Calculated properties

formula  space group  system  measured  functional  result
InGaO₃ II  -  shear strain of +2.25% between the [112̄0] and [0001] directions  unstrained InGaO3 (β-Ga2O3 type, C2/m): band gap 3.3 eV (approximate)  DD-r2SCANH  theoretical direct band gap 4.347 eV
Cs₂TlCl₃  Immm  in the unit cell of Cs₂TlBr₃  -  CAM-B3LYP  theoretical direct band gap 8.005 eV
Cu3PSe4  Pmn21  -  band gap 1.35 eV (optical band gap)  PBE0  theoretical direct band gap 1.957 eV
orthopyroxene MgGeO₃  -  -2.25% (001) biaxial strain  unstrained MgGeO3 (Pbca): optical gap 5.68 eV (polycrystal, 295 K, diffuse reflectance)  CAM-B3LYP  theoretical direct band gap 8.467 eV; strain energy 8.556 meV/atom; avg. in-plane stress (+ = tension) -5.521 GPa
Ca4Bi2O  I4/mmm  +4.5% biaxial strain in the (100) plane  -  TASK  theoretical direct band gap 1.864 eV
Cd₂PtO₄  Cmmm  in the unit cell of Ca₂PtO₄  -  PBEsol  theoretical direct band gap 0.285 eV
C₅H₁₃N₃O₃  P1̄  -  -  r2SCAN+D3(BJ)  theoretical direct band gap 4.221 eV
C₁₂H₁₀Cl₂HgN₂O₄  P1̄  -  -  DD-PBE0  theoretical direct band gap 5.238 eV
Sc₂O₃  Pbcn  -  Sc2O3 (Ia-3): band gap 6.3 eV  HSE06  theoretical direct band gap 5.476 eV; energy relative to the Pbca phase 16.75 meV/atom
NaN₃  C2/m  -  -  LDA  theoretical direct band gap 4.588 eV
Zr3GeO8  I-42m  at 1.5 GPa  -  HSE06  theoretical direct band gap 6.004 eV; hole effective mass m_h* harmonically averaged over directions 1.895 mₑ
fcc Ar  -  -  band gap 14.3 eV (solid, solid, not at room temperature)  DSH  theoretical direct band gap 14.73 eV
CdSnO2  Pmm2  -  -  SCAN+rVV10  theoretical direct band gap 0.712 eV
BaZrF₆  Fm3̄m  -  -  TASK  theoretical direct band gap 8.902 eV
PbGe₄SiN₈  I4̄  -  -  HSE06  theoretical direct band gap 2.823 eV
KrF₃  P2₁/c  -  -  rSCAN  theoretical direct band gap 3.107 eV
BaAl2Ga2O7  P63/m  at 1.5 GPa  -  RS-DDH  theoretical direct band gap 7.130 eV
CdIn₂SiO₆  R3  -  -  vdW-DF3-opt1  theoretical direct band gap 1.293 eV
bismuthinite (Bi₂S₃)  Pnma  -  Bi2S3 (Pnma): smallest direct gap 1.7 eV (electrodeposited film)  HSE06+D3(BJ)  theoretical direct band gap 2.062 eV
CrRuP  Pnma  -  -  r2SCANh  theoretical direct band gap 0.627 eV; max. atomic spin moment m_s 3.481 μB; median optical transition energy 2.513 eV
CsNaBi₂Ti₄O₁₂  Amm2  -0.5% (001) biaxial strain  -  HSE06  theoretical direct band gap 4.198 eV; strain energy 0.482 meV/atom; avg. in-plane stress (+ = tension) -0.937 GPa
Mg₇S₅Se₂  R3̄m  -2.4% (0001) biaxial strain  -  PBEsol  theoretical direct band gap 2.792 eV
MgCdBe2Se4  P3m1  -  -  HSE06  theoretical direct band gap 2.574 eV; Voigt–Reuss–Hill shear modulus 22.85 GPa; VRH Young's modulus 60.88 GPa; C11 88.91 GPa; C12 40.01 GPa; C13 38.37 GPa
In₃GaP₃As  P3m1  -  -  HSE06  theoretical direct band gap 0.847 eV